DFT-r2SCAN gives Zn3(PO4)2 [P21/c] a volume of 11 Å³/atom. When Zn3(PO4)2 (C2/c) is measured, the volume is 12.80 Å³/atom (diffraction). r2SCAN+U predicts that NiAlTaO6 (nickel aluminum tantalum oxide) [P2/c, monoclinic] has a volume of 10 Å³/atom. DFT-r2SCAN predicts that Ir2FeGa intermetallic [P4/mcc, tetragonal] has a volume of 14 Å³/atom. r2SCAN+rVV10 gives Al2ZnGeSe6 [P2, monoclinic] a volume of 24 Å³/atom. DFT-r2SCAN gives Cr3CoB2 (chromium cobalt boride) [Fmm2, orthorhombic] a volume of 9 Å³/atom. DFT-r2SCAN gives NaCuCoSe2 (sodium copper cobalt selenide) [P3m1, trigonal] a volume of 20 Å³/atom. r2SCAN+rVV10 gives Ge3S5 [Pcca, orthorhombic] a volume of 26 Å³/atom. DFT-r2SCAN gives BaNb2Co2As4 (barium niobium cobalt arsenide) [Amm2, orthorhombic] a volume of 21 Å³/atom. HSE06+D3 predicts that HfSbSiSe6 [P-1, triclinic] has a volume of 25 Å³/atom. DFT-r2SCAN predicts that LaScHfO5 [Cc] has a volume of 14 Å³/atom. DFT-r2SCAN gives Rh4As3 (rhodium arsenide) [Pnma, orthorhombic] a volume of 15 Å³/atom. r2SCAN+rVV10 gives AuWSe3 (gold tungsten selenide) [P-1, triclinic] a volume of 23 Å³/atom. DFT-r2SCAN gives Cu3RuO4 [Pnnm] a volume of 12 Å³/atom. DFT-r2SCAN gives ScNb2Pd intermetallic [Pmma, orthorhombic] a volume of 18 Å³/atom. DFT-r2SCAN predicts that MnNiSi2 (manganese nickel silicide) [P21, monoclinic] has a volume of 11 Å³/atom. r2SCAN+rVV10 predicts that SnIr2O7 [P21/c] has a volume of 11 Å³/atom. r2SCAN+rVV10 gives Sc2Te2Se [C2/m] a volume of 27 Å³/atom. DFT-r2SCAN gives Fe3Ru4Al8 [R-3m] a volume of 14 Å³/atom. DFT-r2SCAN gives TlAuS2 [P2/c] (no spin) a volume of 27 Å³/atom. DFT-r2SCAN predicts that Hf3V2O8 (hafnium vanadium oxide) [P2/c, monoclinic] has a volume of 12 Å³/atom. r2SCAN+U+rVV10 predicts that Bi2CoO5 (bismuth cobalt oxide) [P1, triclinic] (no spin) has a volume of 13 Å³/atom. r2SCAN+U predicts that CrYSbO6 [Cc, monoclinic] has a volume of 12 Å³/atom. DFT-r2SCAN predicts that VMn2C (vanadium manganese carbide) [Pnma, orthorhombic] has a volume of 10 Å³/atom. DFT-r2SCAN predicts that MnPdGe2 (manganese palladium germanide) [Pmn21, orthorhombic] has a volume of 16 Å³/atom. HSE06+D3 gives YBiIrO5 (yttrium bismuth iridium oxide) [P-1, triclinic] a volume of 13 Å³/atom. DFT-r2SCAN gives Na2CoSn5 intermetallic [I-42d, tetragonal] a volume of 27 Å³/atom. DFT-r2SCAN gives AlTiTaN4 (aluminum titanium tantalum nitride) [P21/c, monoclinic] a volume of 11 Å³/atom. DFT-r2SCAN predicts that ScFe3Co2 intermetallic [P6/mmm, hexagonal] has a volume of 14 Å³/atom. DFT-r2SCAN gives AuAlWO6 (gold aluminum tungsten oxide) [P21/m, monoclinic] (no spin) a volume of 12 Å³/atom. r2SCAN+U+rVV10 predicts that BiNi3O6 (bismuth nickel oxide) [R-3m, rhombohedral] has a volume of 10 Å³/atom. r2SCAN+rVV10 predicts that MnRu2Se5 [P21] has a volume of 19 Å³/atom. DFT-r2SCAN predicts that MgHgZn2S4 (magnesium mercury zinc sulfide) [I-4, tetragonal] has a volume of 22 Å³/atom.